Simulation summary

Calculations on the isolated neutral Sc–Pb diatomic system (lowest-energy state found, with respect to the isolated atoms) with scalar-relativistic ωB97M-V (remark: not checked against measurements) yield an interaction energy (0.3 Å apart) of 9727.4 eV, an interaction energy (0.35 Å apart) of 6533.1 eV, an interaction energy (0.4 Å apart) of 4494.8 eV, an interaction energy (0.45 Å apart) of 3183.2 eV, an interaction energy (0.5 Å apart) of 2323.4 eV and an interaction energy (0.6 Å apart) of 1312.6 eV.
With rev-vdW-DF2//r2SCAN+rVV10, we obtain for the reaction [C6H17N2Si]* + Ru(C6H6)(chd) → [C6H17N2Si]Ru(C6H6)* + chd (Ru(C6H6)(chd) = (benzene)(1,3-cyclohexadiene)ruthenium) at a full inhibitor layer of bis(dimethylamino)dimethylsilane (bound by SiMe2(NMe2)2 → SiC6H17N2* + ½ H2; 1.9 per nm²) on clean Ru(0001) surface (supercell area of 1.57 nm²) (remark: not checked against measurements; from a constrained structure, not a true saddle; the true top may be higher) a transition-state energy (relative to the separated reactants) of 2.39 eV and an activation barrier (from the adsorbed state) of 3.03 eV.
Calculations on Zr3Al2 [P42/mnm] with rev-vdW-DF2 yield a formation energy of -0.4 eV per atom. When it is measured, the formation enthalpy is -245 kJ/mol (tetragonal Al2Zr3 type (tP20), 298 K, solution calorimetry in liquid Al).
Calculations on dissociative electron capture by gaseous CHClI to give CHI⁻ and atomic chlorine with r2SCAN-D4//ωB97X-D3(BJ) (remark: not checked against measurements) yield a thermochemical threshold energy at 0 K of 2.05 eV.
With B2GP-PLYP-D3(BJ)//ωB97X-D3(BJ), we obtain for the gas-phase dissociative electron attachment e⁻ + Cu(OtBu) → Cu⁻ + OtBu (remark: not checked against measurements) a thermochemical threshold energy at 0 K of 1.65 eV.
With PBEsol, we obtain for PbNiLu [P-62m] (DFT-r2SCAN optimised crystal structure) a product ρλ of resistivity and mean free path (constant mean free path, along a) of 47.6 ×10⁻¹⁶ Ω m², a product ρλ of resistivity and mean free path (constant mean free path, along c) of 11.0 ×10⁻¹⁶ Ω m² and a product ρλ of resistivity and mean free path (constant mean free path, from the conductivity's mean over directions) of 22.5 ×10⁻¹⁶ Ω m².
Calculations on Zn-Ti co-doped h-BN-like Al0.67Sc0.33N (4.17% Zn, 4.17% Ti of cation sites), constrained to be planar (zero stress, one Al28Sc16Ti2Zn2N48 special quasirandom structure (SQS)) with LDA (remark: not checked against measurements) yield a lattice constant a of 3.418 Å and a lattice constant c of 4.249 Å.
Calculations on oxygen vacancy near the interface of (0001)-oriented Al0.25Ga0.75N with Al2O3 (1.1 Å into the amorphous Al2O3 from interface 1, the Ga face, (0001), of Al0.25Ga0.75N against Al2O3, total charge +1, reaction: H in the O vacancy → the vacancy + H on a nearby anion) with r2SCAN + harmonic transition-state theory (remark: one path at one site in one model; only H's modes are counted, with one too many at the saddle; no tunnelling; not checked against measurements) yield a kinetic isotope effect on the forward rate, hydrogen over deuterium (at 125 °C) of 0.4 and a kinetic isotope effect on the forward rate, hydrogen over deuterium (at 400 °C) of 0.6.
With r2SCAN+rVV10, we obtain for the 4-formula-unit SrTiO3 perovskite supercell with 1 La substituted for Sr and 1 N for O (lowest-energy config. found, stress = 0, SG P1, pseudocubic a ≤ b ≤ c) (remark: this method missed its lab check; the cell is polar, so this may be a frozen ferroelectric's response; omits the quantum motion that keeps real SrTiO3 non-polar) a soft-mode frequency along a of 86 cm-1, a soft-mode frequency along b of 134 cm-1, a soft-mode frequency along c of 67 cm-1, a soft-mode share of the ionic permittivity along a of 0.20, a soft-mode share of the ionic permittivity along b of 0.42 and a soft-mode share of the ionic permittivity along c of 0.23.
Calculations on one impact of a neutral 15 eV Ar atom on dimerized Si(100) (2×1) with a single Cl chemisorbed on every dimer atom (incident along the normal, aimed at a point 0.1 Å from the highest Si atom, on a line that passes 0.75 Å from Cl 1.9 Å above the top and 0.10 Å from Si at the top, slab at 0 K, at the moment of the greatest force on the projectile) with r2SCAN+rVV10 on r2SCAN geometries (remark: not checked against measurements; one trajectory, not a mean) yield a potential energy (relative to the slab at rest and the projectile far away) of 6.82 eV.
Calculations on an Al_Hf–V_O pair at the 180° domain wall lying in the (010) plane of the polar o-phase (Pca2₁) of HfO2 (with the tetragonal pattern reversed and the polar layers in register, which is locally Pbca, charge +1, defect at (0, 0, 0) and (0.25, -0.25, 0.25) of the non-polar parent's cell, 3-fold O site, one defect per 53 Å² of wall, wall moving with oxygen staying in its cation tetrahedron) with r2SCAN+rVV10 (remark: not checked against measurements) yield a barrier for the same area of wall without the defect of 2.124 eV.
Calculations on the homogeneous gas reaction in which Pt(CH3)2 oxidatively adds CH3OH to afford PtH(CH3O)(CH3)2 with transition-state theory with Eckart tunneling on PW6B95-D3(BJ)//ωB97X-D3(BJ) (remark: the same calculation in ωB97M-V missed its lab check on rates; may be far slower at low pressure) yield a log10 of the rate constant in cm³ molecule⁻¹ s⁻¹ (100 °C, high-pressure limit) of -24.8, a log10 of the rate constant in cm³ molecule⁻¹ s⁻¹ (200 °C, high-pressure limit) of -22.5, a log10 of the rate constant in cm³ molecule⁻¹ s⁻¹ (300 °C, high-pressure limit) of -21.0 and a log10 of the rate constant in cm³ molecule⁻¹ s⁻¹ (400 °C, high-pressure limit) of -19.9.
Calculations on the ligand transfer O* + NbCl5 → O-NbCl4* + Cl*, which hands Cl to a top Hf atom (originally bonded to 5 O) on bare amorphous HfO2 (1.19 nm² cell) with ωB97M-V//r2SCAN+rVV10 (remark: not checked against measurements; one patch of a glass that a learned potential made; the ligand ends on another atom) yield a reaction energy (from the separated reactants to the product, at the best site found) of -4.14 eV.
Calculations on a single Sn-for-Ir substitution 0.8 Å under the terminating Si plane of IrSi(011) (tin atom shifts off its nominal site on relaxing, crystal axes b < a < c) with r2SCAN+rVV10 on rescaled rev-vdW-DF2 geometries (remark: the same calculation in rev-vdW-DF2 missed its lab check on pure metals; reference state: a whole plane shifted sideways, so it may depend on the slab's size; reference state: metastable, as a structure with a displaced host atom lies lower) yield a segregation energy (from the like site 3.5 Å deep, negative if this site is favored) of -1.66 eV.
With HSE06, we obtain for interstitial W in HfZrO4 [P-1] (an ordered alloy) (remark: a lower state may be missing; this method missed its lab check on levels) a zero phonon line (electron capture at charge +4) of 3.04 eV, a relaxation energy (electron capture at charge +4) of 0.94 eV, a mean phonon energy (electron capture at charge +4) of 67 meV, a lower bound on the Huang Rhys factor (electron capture at charge +4) of 14.1, a classical barrier to nonradiative capture (electron capture at charge +4) of 1.16 eV and an emission peak if radiative (electron capture at charge +4) of 2.10 eV.
Calculations on the reaction Si-C + HF → Si-F + H-C of one molecule with one Si-C bond in amorphous SiCN:H with a hydrogen content of 39 at.% (simulation cell Si36N22C28H54) (one scissile bond (1.89 Å) chosen for a low-lying product state, attacked Si centre bound to 1 H, 1 N and 2 C, leaving-group C bound to 1 H and 3 Si at 90°, 110° and 146° to the scissile bond) with PBE0-D3(BJ) on r2SCAN+rVV10 geometries (remark: the glass is a bond-switching model) yield a theoretical gap of the cell at Γ (before the molecule comes) of 5.49 eV, a theoretical gap of the cell at Γ (with the molecule beside it, before it reacts) of 5.59 eV, a theoretical gap of the cell at Γ (at the transition state) of 5.71 eV and a theoretical gap of the cell at Γ (in the product) of 5.58 eV.
With ωB97M-V//r2SCAN+rVV10, we obtain for TiBr4 adsorbed on non-crystalline Si3N4 with 4.3 surface NH2 and 4.3 surface NH per square nanometer (supercell area of 1.16 nm²) (remark: not checked against measurements; includes a surface proton's move; one patch of a glass that a learned potential made; the slab has a lower form) a molecular adsorption energy (negative if bound) of -1.95 eV.
With r2SCAN+rVV10, we obtain for antipolar orthorhombic (Pbca) Hf0.5Zr0.5O2 with Ti on 6.25% of the cation sites (clamped to the polar phase's (111) plane at 0% biaxial strain, in its own lowest orientation, one quasi-random Hf15Zr15Ti2O64 cell) a mean Bader charge of Ti of 2.36 e, a mean Bader charge of Hf of 2.73 e, a mean Bader charge of Zr of 2.69 e and a mean Bader charge of O of -1.34 e.
Calculations on wurtzite AlN with Sc on 27.1% of the cation sites (stress-free, one quasi-random Al35Sc13N48 cell) with HSE06 on r2SCAN+rVV10 geometries (remark: this method missed its lab check) yield a theoretical band gap (counting any defect levels) of 4.8 eV.
With HSE06, we obtain for an O vacancy with added NH near the interface of amorphous Al2O3 on amorphous InGa3Zn2O8 (0.3 Å into the amorphous InGa3Zn2O8 from interface 1) (remark: one site in one model; the glass itself may hold the carrier; the passivant doesn't stay bonded at the defect; this method missed its lab check) a transition level above valence band of amorphous InGa3Zn2O8 (+2/+1) of 0.67 eV.
Calculations on Hf3Te2 [I4/mmm] (r2SCAN structure) with LAK (remark: without dispersion, so weakly bound layers or chains may lie too far apart) yield a mean Fermi velocity of 5.25 ×10⁵ m/s.
With LAK + Boltzmann transport with a constant relaxation time, we obtain for B2 nickel monoaluminide [Pm-3m] (DFT-r2SCAN optimised crystal structure) (remark: the same calculation in r2SCAN missed its lab check on Hall coefficients for a constant mean free path) an ordinary weak-field Hall coefficient at 295 K (negative if electron-like) of 0.425 ×10⁻¹⁰ m³/C.
Calculations on an O atom (bonded to 1 In, 1 Ga and 1 Zn at 1.81 to 2.10 Å) in a-InGaZnO (In:Ga:Zn = 1:1:2) (quenched sample no. 1, free of defects) with r2SCAN (remark: such values missed their lab check; a learned potential made the glass) yield a quadrupole coupling C_Q of ¹⁷O of 5.40 MHz and a field-gradient asymmetry η of 0.19.
With transition-state theory on HSE06-D3(BJ)//r2SCAN+rVV10, we obtain for MoOCl4 adsorbed on amorphous Si2N2O with 1.7 NH2, 3.4 OH and 3.4 NH per nm² (1.18 nm² cell, gas at 10 Pa) (remark: not checked against measurements; one patch of a glass that a learned potential made; the slab has a lower form) a log10 of the equilibrium fractional coverage by the intact molecule, ignoring reactions (250 °C) of -2.0.